orthorhombic MnFe3Ge8 in C222, +1% uniaxial strain along [010] by DFT-LDA => lattice constant a 4.840 Å, lattice constant b 8.219 Å, lattice constant c 8.130 Å, density 8.253 g/cm³, mean distance to the nearest neighbour 2.467 Å, shortest distance from Ge to its first shell of neighbours 2.481 Å
orthorhombic ordered Hf0.5Ti0.5Si2 in F222 by DFT (PBE) => lattice constant a 4.948 Å, lattice constant b 8.484 Å, lattice constant c 8.765 Å, density 6.113 g/cm³, mean distance to the nearest neighbour 2.598 Å
trigonal ordered MoS0.5Se1.5 in P3m1 by PBE+D3(BJ) => lattice constant a 3.242 Å, lattice constant c 12.54 Å, density 6.703 g/cm³, mean distance to the nearest neighbour 2.485 Å
tetragonal ordered Hf0.25Zr0.75O2 in P-4m2, -3% uniaxial strain along [110] by DFT (PBEsol) => lattice constant a 3.541 Å, lattice constant c 10.41 Å, density 7.389 g/cm³, mean distance to the nearest neighbour 2.059 Å, shortest distance from O to its first shell of neighbours 2.055 Å, longest distance from O to its first shell of neighbours 2.061 Å
monoclinic ZrI4 in P2/c, -2.4% uniaxial strain along [100] by PBE+D3(BJ) => lattice constant a 6.991 Å, lattice constant b 8.413 Å, lattice constant c 6.989 Å, density 5.053 g/cm³, mean distance to the nearest neighbour 2.776 Å, shortest distance from Zr to its first shell of neighbours 2.714 Å; vs experimental value: unstrained ZrI4 (monoclinic, P2/c): density = 4.793 g/cm³
rhombohedral PbCdSSe in R3m, +1% uniaxial strain along [0001] by DFT (PBEsol) => lattice constant a 4.058 Å, lattice constant c 20.13 Å, density 7.471 g/cm³, mean distance to the nearest neighbour 2.815 Å, shortest distance from Se to its first shell of neighbours 2.840 Å, longest distance from Se to its first shell of neighbours 3.009 Å
monoclinic Ti2NbVO8 in Cm, +2% biaxial strain in the (001) plane by DFT (PBEsol) => lattice constant a 12.58 Å, lattice constant b 3.853 Å, lattice constant c 6.488 Å, density 4.069 g/cm³, mean distance to the nearest neighbour 1.878 Å, shortest distance from Ti to its first shell of neighbours 1.842 Å
trigonal HfSiO4 in P-3m1 by DFT (PBE) => lattice constant a 5.584 Å, lattice constant c 10.25 Å, density 3.248 g/cm³, mean distance to the nearest neighbour 1.759 Å; vs experimental value: HfSiO4 (hafnon, zircon type, I41/amd): density = 7 g/cm³
tetragonal Fe6CoPt in P4/mmm by DFT (PBEsol) => lattice constant a 4.043 Å, lattice constant c 5.766 Å, density 10.38 g/cm³, mean distance to the nearest neighbour 2.461 Å
BiSbNb2Cl16 in C2, +1% uniaxial strain along [010] by PBE+D3(BJ) => lattice constant a 12.41 Å, lattice constant b 15.19 Å, lattice constant c 7.338 Å, density 3.127 g/cm³, mean distance to the nearest neighbour 2.385 Å, shortest distance from Sb to its first shell of neighbours 2.378 Å
rhombohedral GaAlO3 in R32, at 7.5 GPa by DFT (PBE) => lattice constant a 4.891 Å, lattice constant c 13.20 Å, density 5.270 g/cm³, mean distance to the nearest neighbour 1.894 Å, shortest distance from Al to its first shell of neighbours 1.867 Å, longest distance from Al to its first shell of neighbours 1.978 Å
W5Mo2N7 in P-6m2, -2% uniaxial strain along [0001] by DFT (r2SCAN) => lattice constant a 2.879 Å, lattice constant c 19.81 Å, density 14.12 g/cm³, mean distance to the nearest neighbour 2.165 Å, shortest distance from N to its first shell of neighbours 2.142 Å, longest distance from N to its first shell of neighbours 2.222 Å
β-NbPO5 in Pnma, -2% uniaxial strain along [100] by DFT (PBEsol) => lattice constant a 11.11 Å, lattice constant b 5.398 Å, lattice constant c 6.789 Å, density 3.325 g/cm³, mean distance to the nearest neighbour 1.633 Å, shortest distance from P to its first shell of neighbours 1.525 Å; vs experimental value: NbPO5 (Pnma): a = 11.304, b = 5.316, c = 6.64 Å (diffraction, on the paper's own axes)
monoclinic Ba5Ni4CO13 in Pm by PBE+U => lattice constant a 9.133 Å, lattice constant b 3.939 Å, lattice constant c 9.134 Å, β of the conventional cell 90.20 °
orthorhombic ordered SrHf0.5Ti0.5O3 in Amm2, -4.5% uniaxial strain along [010] by DFT (PBEsol) => lattice constant a 7.993 Å, lattice constant b 5.439 Å, lattice constant c 5.830 Å, density 6.520 g/cm³, mean distance to the nearest neighbour 2.068 Å, shortest distance from Sr to its first shell of neighbours 2.663 Å
orthorhombic ordered In0.2Al0.8As0.8Sb0.2 in Imm2, +2.4% uniaxial strain along [100] by DFT-LDA => lattice constant a 4.214 Å, lattice constant b 4.114 Å, lattice constant c 28.70 Å, density 4.300 g/cm³, mean distance to the nearest neighbour 2.498 Å, shortest distance from Al to its first shell of neighbours 2.458 Å
NiFe in C2/m by DFT (PBE) => lattice constant a 8.332 Å, lattice constant b 2.518 Å, lattice constant c 4.393 Å, density 8.383 g/cm³, mean distance to the nearest neighbour 2.460 Å, β of the conventional cell 100.1 °; vs experimental value: NiFe (tetrataenite, P4/mmm): density = 8.28 g/cm³
monoclinic ordered Cd2Sn0.5Si0.5O4 in C2/m by DFT (PBEsol) => lattice constant a 11.18 Å, lattice constant b 6.269 Å, lattice constant c 6.183 Å, density 6.625 g/cm³, mean distance to the nearest neighbour 1.975 Å, β of the conventional cell 123.1 °
orthorhombic Ta3S2 in Aem2, -1.5% biaxial strain in the (100) plane by DFT (PBE) => lattice constant a 7.585 Å, lattice constant b 17.13 Å, lattice constant c 5.562 Å, density 11.16 g/cm³, mean distance to the nearest neighbour 2.477 Å, shortest distance from S to its first shell of neighbours 2.432 Å; vs experimental value: Ta3S2 (Aem2): a = 7.478, b = 17.222, c = 5.605 Å (diffraction, on the paper's own axes)
orthorhombic HfTa4C5 in Immm by DFT (r2SCAN) => lattice constant a 3.178 Å, lattice constant b 4.502 Å, lattice constant c 15.89 Å, density 14.06 g/cm³, mean distance to the nearest neighbour 2.235 Å, shortest distance from C to its first shell of neighbours 2.229 Å
trigonal RuCo5 in P-3m1, -2.4% biaxial strain in the (0001) plane by DFT (PBE) => lattice constant a 2.505 Å, lattice constant c 24.55 Å, density 9.849 g/cm³, mean distance to the nearest neighbour 2.474 Å, shortest distance from Ru to its first shell of neighbours 2.505 Å, longest distance from Ru to its first shell of neighbours 2.671 Å
cubic Ge3N4 in I-43d by DFT (PBEsol) => lattice constant a 6.837 Å, density 5.692 g/cm³, mean distance to the nearest neighbour 1.858 Å; vs experimental value: Ge3N4 (rhombohedral, R-3): density = 5.25 g/cm³ (pycnometry)
trigonal CuAlTe2 in P3m1, at 2 GPa by DFT (PBEsol) => lattice constant a 4.187 Å, lattice constant c 6.892 Å, density 5.486 g/cm³, mean distance to the nearest neighbour 2.521 Å, shortest distance from Te to its first shell of neighbours 2.490 Å, longest distance from Te to its first shell of neighbours 2.694 Å; vs experimental value: CuAlTe2 (chalcopyrite, I-42d) at ambient pressure: density = 5.5 g/cm³
hexagonal ordered In0.5Al0.5N in P-6m2 by DFT (PBEsol) => lattice constant a 3.555 Å, lattice constant c 4.600 Å, density 5.601 g/cm³, mean distance to the nearest neighbour 2.053 Å